compound; symmetry; system; functional; remark; result; experiment
CdCl6Cs2Hg; Fm-3m, cubic; -; PET-MAD-S 1.6 (machine-learned potential); -; "arithmetic mean of the Voigt and Reuss shear moduli 12.11 GPa; polycrystalline Young's modulus (Hill) 32.39 GPa; C11 46.76 GPa; C12 26.24 GPa; C44 13.53 GPa"; -
AlAs3GaIn; P3m1, trigonal; +1.5% [11-20] uniaxial strain, lateral dimensions fixed; r2SCAN; -; calculated VBM–CBM gap 0.32 eV; -
MgZn2Te3; P3m1; -; PBEsol; -; "min. optical phonon freq. at Γ (imag. as negative) 34.57 cm⁻¹; average high-frequency dielectric constant 7.928; n_avg (long-wavelength limit, mean over directions) 2.816"; -
MoSe4W; P-6m2, hexagonal; -; SevenNet-0+D3(BJ) (machine-learned potential); without LO-TO splitting; highest Γ-point phonon frequency 343 cm⁻¹; -
wurtzite GaP; P63mc; +1.5% biaxial strain in the (0001) plane; GFN1-xTB (tight binding); -; "strain-induced change in total energy 4.790 meV/atom; mean in-plane stress σ∥ (positive = tensile) 2.204 GPa"; -
α-Cl2Mg; -; (0001) plane strained biaxially by +3%; HSE06@PBE; -; calculated minimum vertical band gap 6.525 eV; unstrained Cl2Mg (R-3m): band gap = 9.2 eV
N8Si5Ti; F-43m, cubic; -; WC; -; directionally averaged hole effective mass (harmonic mean) 0.837 m₀; -
Fe2PtNi; P2/m; +3% uniaxial strain along [010]; LDA; -; magnetic moment per atom 1.57 μB per atom; -
Si2W; Fddd, orthorhombic; -; PBEsol; doubtful: it includes the strain energy of another functional's geometry; energy relative to the P6422 phase 337.6 meV/atom; -
Al6CoIr5; Cmmm, orthorhombic; -; r2SCAN; -; average volume per atom 13.2 Å^3/atom; -
IrMoO5; Amm2, orthorhombic; (001) plane strained biaxially by -1.6%; PBE; -; average volume per atom 12.9 Å^3/atom; -
AgAs2In3Se2; P-4m2, tetragonal; -; PBEsol; -; "mass density 5.673 g/cm3; nearest-neighbor distance averaged over all atoms 2.618 Å; cell parameter a 4.278 Å; unit-cell edge length c 12.15 Å; avg. NN distance at the Ag site (4 neighbors) 2.604 Å"; -
tetragonal O3PbTi; P4mm, tetragonal; under 2.5 GPa pressure; PBE0; -; calculated minimum vertical band gap 3.861 eV; -
Hg; P6/mmm, hexagonal; -; PBE; -; "mean density of states in a window of roughly ±0.2 eV centred on EF 0.142 states/eV per atom; avg. Fermi velocity vF 9.736 10⁵ m/s"; -
WMoS2Te2; Cm; -; r2SCAN+D3(BJ); -; electron band mass 0.56 m₀; -
PdAg; P-6m2; on the lattice of AuAg; LDA; -; "nearest-neighbor distance averaged over all atoms 2.850 Å; avg. NN distance at the Pd site (12 neighbors) 2.856 Å"; -
TaNbO5; Cm; -; r2SCAN; -; electron band mass 0.79 m₀; -
wurtzite AlSb; -; -; PW91; -; average volume per atom 30.0 Å^3/atom; AlSb (F-43m): volume = 28.86 Å³/atom (diffraction)
Ti2W2Cu; Cm; -1% uniaxial strain along [010]; PBEsol; -; average volume per atom 15.1 Å^3/atom; -
Au10BaLa; Pmmm, orthorhombic; -; PBEsol; -; "mass density 14.58 g/cm3; nearest-neighbor distance averaged over all atoms 2.820 Å; cell parameter a 4.728 Å; b lattice parameter 6.846 Å; unit-cell edge length c 7.905 Å; Au-site bond distance averaged over the first neighbor shell 3.020 Å"; -
rock-salt NY; Fm-3m, cubic; -; r2SCAN; -; average volume per atom 14.6 Å^3/atom; volume = 14.50 Å³/atom (diffraction)
TiMoAl2; P4/mmm; -; r2SCAN+rVV10; -; formation energy -0.25 eV/atom; -
B2 AuLi; -; applied [001]–[110] shear of +4.5%; r2SCAN+rVV10; doubtful; avg. Fermi velocity vF 9.480 10⁵ m/s; -
Al2LuO6Y; P4/mmm, tetragonal; under 6 GPa pressure; HSE06@PBE; -; calculated VBM–CBM gap 4.81 eV; -